First-principles data

| Compound | Symmetry | System | Functional | Remark | Result | measured |
|---|---|---|---|---|---|---|
| Pt1 S3 Se3 Sn2 | P3m1, #156 | uniaxial [0001] strain of +2.4%, laterally clamped | rVV10 | - | lowest optical phonon at the zone centre (negative if imaginary) 19.26 cm⁻¹ | - |
| C1 Cs1 F1 O3 Pb1 | P-6m2, #187 | - | DFT-r2SCAN | without LO-TO splitting | highest zone-center phonon 1425 cm-1 | highest zone-centre phonon 1407 cm⁻¹ (vibrational spectroscopy) |
| scandium gallium nitride (Sc2GaN3) | I4/mmm, #139 | +2% isotropic strain within the (001) plane | DFT-PBEsol | - | volume 10.9 Å³/atom | - |
| c-BP | - | uniaxial [110] strain of +1% | WC | - | volume 11.6 Å³/atom | unstrained BP (F-43m): volume 11.77 Å³/atom (diffraction) |
| Ga1 In4 N2 Sb3 | R3m, #160 | - | DFT-PBEsol | - | density of states within about 0.2 eV of the Fermi level 0.208 states/eV per atom | - |
| TiIrCoGe | I-4m2 | -1% uniaxial strain along [001] | SG4 | - | volume 13.1 Å³/atom | - |
| Se2 Te1 | C2, #5 | - | HSE06+D3 | - | volume 30.7 Å³/atom | - |
| Al3 P1 Sb2 | I-4m2, #119 | -4.5% isotropic strain within the (001) plane | DFT-PBEsol | - | energy relative to the unstrained cell 33.69 meV/atom; mean in-plane stress, positive in tension -4.859 GPa | - |